Calculated properties

| formula | symmetry | system | experiment | functional | remark | result |
|---|---|---|---|---|---|---|
| AlAg | R-3m | - | - | PBEsol | - | volumetric mass density 6.909 g/cm³; mean nearest-neighbor separation 2.768 Å; a-axis lattice constant 2.920 Å; cell length c 13.17 Å; ⟨d⟩ from the Ag site to its 12 NNs 2.844 Å |
| VFeSb | F-43m | - | thermal conductivity = 13 W/(m K) (300 K) | PBEsol | - | lowest zone-centre optic mode frequency (negative when imaginary) 223.1 cm^-1; Tr(κL)/3 at room temperature 24.00 W m-1 K-1; mean phonon thermal conductivity κph at room temperature, excluding phonon-isotope scattering 24.24 W m-1 K-1 |
| Ga3PAs2 | I-4m2 | - | - | LDA | doubtful: it includes the strain energy of another functional's geometry | heat of formation -0.33 eV/atom |
| α-Sn | - | ε_biax = -1% in the (001) plane | unstrained Sn (Fd-3m): bulk modulus = 42.5 GPa (semiconducting form) | PBEsol | - | bulk modulus 44 GPa |
| 1T-LiTiS2 | P-3m1 | +1.6% biaxial strain in the (11-20) plane, other dimensions held | - | r2SCAN | - | near-Fermi-level density of states (DOS, window half-width ≈ 0.2 eV) 0.560 states/eV per atom; average Fermi velocity 3.431 10⁵ m/s; unscreened plasma energy averaged over polarisation directions 3.616 eV; directionally averaged resistivity–mean free path product 15.17 10⁻¹⁶ Ω m²; strain energy Es 4.199 meV atom⁻¹; avg. in-plane stress (+ = tension) 2.512 GPa |
| In2GaPAs2 | I-4m2 | - | - | SevenNet-0 (machine-learned potential) | - | elastic tensor component C44 25.87 GPa; Poisson's ratio (Voigt–Reuss–Hill average) 0.306; empirically estimated Vickers hardness 3.528 GPa; longitudinal wave speed cL in a polycrystal 4.077 km/s; transverse sound velocity vt of the polycrystalline aggregate 2.156 km/s; elastic Debye temperature θD 240.8 K |
| B2 ScCu | Pm-3m | - | - | r2SCAN | - | electron-phonon coupling constant λ 0.464; electron mean free path (EMFP) at room temperature 4.399 nm |
| AuCuAl | F-43m | - | - | PBEsol | - | lowest zone-centre optic mode frequency (negative when imaginary) 160.2 cm^-1 |